Calculated properties

At the DFT (PBE) level, cubic CuCo5Se8 (F-43m) (constrained to the CuCo5S8 lattice) shows a density of states within about 0.4 eV of the Fermi level of 0.395 states/eV per atom.
According to DFT (PBE), monoclinic ScCu2InO4 (P2/m) ((001) biaxial strain, ε = -1%) has a volume of 13.5 Å³/atom.
According to MACE-MPA-0 (machine-learned potential), tetragonal ordered InP0.125As0.875 (I-42m) has a volume of 29.3 Å³/atom.
According to DFT (PBEsol), trigonal AlB2N2P (P3m1) has a mean electron effective mass of 0.40 m_e.
According to DFT (LDA), monoclinic CuCo2AlO4 (C2/m) has a density of states within about 0.2 eV of the Fermi level of 0.371 states/eV per atom.
At the HSE03 level, hexagonal SnC (P63mc) (ε = +3% along [1-100], all other strain components zero) shows a calculated smallest direct gap of 1.331 eV.
According to LDA (VWN), orthorhombic W2C (remark: doubtful: it includes the strain energy of another functional's geometry) has an energy relative to the P-31m structure of -16.88 meV/atom.
As measured, unstrained CdZnSe2 (alloy, F-43m) has a band gap of 2.1 eV (experimental value quoted from Adachi's 2009 compilation). According to HSE06@PBE, CdZnSe2 (P3m1) (on the lattice of CdZnS2) has a calculated band gap of 1.91 eV.
As measured, SrAg4Sb2 (R-3m) has a volume of 23.19 Å³/atom (295 K, diffraction). At the DFT (PBE) level, SrAg4Sb2 (R-3m) shows a volume of 24.0 Å³/atom.
According to PET-OMAD-S (machine-learned potential), TaV2RuCN3 (P3m1) has a formation energy of -0.64 eV/atom.
In the lab, unstrained ScPb2NbO6 (alloy, Pm-3m) shows a band gap of 3.2 eV (optical absorption edge). According to DFT (r2SCAN), orthorhombic ScPb2NbO6 (Pmm2) ((010) biaxial strain, ε = -3%) has a calculated band gap of 2.70 eV.
At the HSE06@PBE level, cubic perovskite YAlO3 (Pm-3m) shows a calculated smallest direct gap of 5.338 eV.
Experiment gives Bi8Te9 (R-3m) a volume of 34.02 Å³/atom (diffraction). According to rVV10, rhombohedral Bi8Te9 (R-3m) has a volume of 36.3 Å³/atom.
According to DFT (PBEsol), rhombohedral PtRu3 (R-3m) has a volume of 13.8 Å³/atom.
According to SevenNet-l3i5 (machine-learned potential), cubic Mn6IrNiN2 (Fm-3m) has a formation energy of -0.16 eV/atom.
At the GFN1-xTB (tight binding) level, orthorhombic SnSi5 (Imm2) shows a volume of 23.3 Å³/atom.